Simulation summary

Nb4CNS2 (space group P-3m1), (11-20) surface, 6.6 Å film | DFT-PBE | WF: 4.0 eV
fcc Pd, (001) surface, 9.7 Å thick | rVV10 | WF: 5.4 eV; vs measured: Pd (Fm-3m): work function 5 eV (photoelectric)
NbSe2, As_Se center in a sheet, x_As = 12.5% | optB88-vdW (remark: doubtful) | WF: 5.5 eV
NbC, (110)-oriented slab, ca. 13 Å thick, outermost niobium exchanged for titanium | RPBE | WF: 3.4 eV
cubic CoCu3 (space group Fm-3m), (110) surface, 8.1 Å thick | DFT-PBE | WF: 4.7 eV
tetragonal YRu2Si2 (space group I4/mmm), (100) surface, 6.2 Å thick | DFT-PBE | WF: 4.4 eV
rhombohedral ZrTiN2 (space group R-3m), (11-20) surface, 9.3 Å thick | DFT-PBE | WF: 2.3 eV
TaWGe2Si2, (100) film, about 8 Å thick (on the ordered crystal's own axes), with Pt for the outermost Ge | RPBE | WF: 4.7 eV
rhombohedral TiRh (space group R-3m), (11-20) surface, 5.9 Å thick | vdW-DF-cx | WF: 4.0 eV
orthorhombic Pt5NiSi3 (space group Amm2), (010) surface, 5.6 Å thick | DFT-PBE | WF: 5.3 eV
orthorhombic CoB (space group Pnma), (001) surface, 7.8 Å thick | revPBE | WF: 4.7 eV
orthorhombic Y3Ru (space group Pnma), (010) surface, 4.5 Å thick | rev-vdW-DF2 | WF: 3.0 eV
tetragonal TaSiAs (space group P4/nmm), (100) surface, 5.2 Å thick | DFT-PBEsol | WF: 4.7 eV
B2 NiAl (space group Pm-3m), (110) surface, 6.1 Å thick | DFT-PBEsol | WF: 4.8 eV; vs measured: work function 4.81 eV (CsCl structure (B2), (110) face, photoemission low-energy cutoff)
hexagonal ZrMoP2 (space group P-6m2), (11-20) surface, 9.9 Å thick | DFT-PBE | WF: 3.9 eV
La, (0001)-oriented slab, thickness ≈ 9 Å | rSCAN | WF: 3.3 eV